* TmRhTe [F-43m]: PBE volume per atom 23 A^3/atom
* Lu2Se3 [R-3c, No. 167]: optB86b-vdW volume per atom 27 A^3/atom
* AgPS3 [C2/m]: HSEsol volume per atom 21 A^3/atom; vs observed: volume 21.13 Å³/atom (diffraction)
* Mn2BiSb [P-3m1]: r²SCAN+rVV10 volume per atom 22 A^3/atom
* CdB2O4 [C2/c, No. 15]: r2SCAN volume per atom 11 A^3/atom
* GeH4 [I41/a, No. 88]: r²SCAN+D4 volume per atom 14 A^3/atom
* NaNbF6 [Fm-3m]: HSE06 volume per atom 19 A^3/atom
* Sb2Te3 [Pnma]: r²SCAN+D4 volume per atom 32 A^3/atom; vs observed: Sb2Te3 (R-3m): volume 31.24 Å³/atom (diffraction)
* Mg2ZnGa3 [P63/mmc, No. 194]: LDA volume per atom 17 A^3/atom
* La2MgS4 [Pnma]: HSE06 volume per atom 28 A^3/atom
* Gd2CuO2N [Immm, No. 71]: r²SCAN+rVV10 volume per atom 15 A^3/atom
* Be3Al2Si5C8 [P3m1, No. 156]: LDA volume per atom 9 A^3/atom
* Mn3(BO3)2 [R32]: r²SCAN+U volume per atom 10 A^3/atom; vs observed: Mn3(BO3)2 (Pnnm): volume 10.44 Å³/atom (diffraction)
* NaSnBi [P63mc, No. 186], non-spin-polarized: r2SCAN volume per atom 33 A^3/atom
* ThPdPb [P63mc, No. 186]: r2SCAN volume per atom 25 A^3/atom
* ThHfPt2 [Pnma], no spin: r2SCAN volume per atom 22 A^3/atom
* Pb2Ge3O8 [C2/m, No. 12]: PBE volume per atom 14 A^3/atom
* Na4Ni2O5 [C2, No. 5]: r2SCAN volume per atom 13 A^3/atom
* MnInBr3 [Pnma, No. 62]: r²SCAN+U volume per atom 30 A^3/atom
* CuIrF7 [C2/m, No. 12]: r2SCAN volume per atom 16 A^3/atom
* Ni5ZnGaGe [Pmm2, No. 25]: r2SCAN volume per atom 11 A^3/atom
* BiCu2Pd4O8 [I4/mmm, No. 139]: r2SCAN volume per atom 14 A^3/atom
* Li2CN2 [I4/mmm]: r2SCAN volume per atom 12 A^3/atom; vs observed: volume 11.78 Å³/atom (diffraction)
* Ni16N3 [R-3m, No. 166]: r2SCAN volume per atom 10 A^3/atom
* FeONBr3 [Cc, No. 9]: r2SCAN volume per atom 25 A^3/atom
* MnCrO(PO4) [C2/c, No. 15]: r²SCAN+U volume per atom 11 A^3/atom
* Pb2NiMnO6 [R3]: r²SCAN+U volume per atom 12 A^3/atom
* C4O2S4 [P21/c]: r²SCAN+D4 volume per atom 17 A^3/atom; vs observed: volume 17.27 Å³/atom (293 K, diffraction)
* BaHg [Pm-3m, No. 221]: r2SCAN volume per atom 36 A^3/atom
* Cs2NiVCl6 [Fm-3m, No. 225]: r²SCAN+rVV10 volume per atom 24 A^3/atom
* Sr2BN2I [P21/m, No. 11]: r2SCAN volume per atom 24 A^3/atom; vs observed: volume 23.97 Å³/atom (diffraction)
* perovskite LaVO3 [Pnma, No. 62]: r²SCAN+rVV10 volume per atom 12 A^3/atom; vs observed: volume 12.08 Å³/atom (diffraction)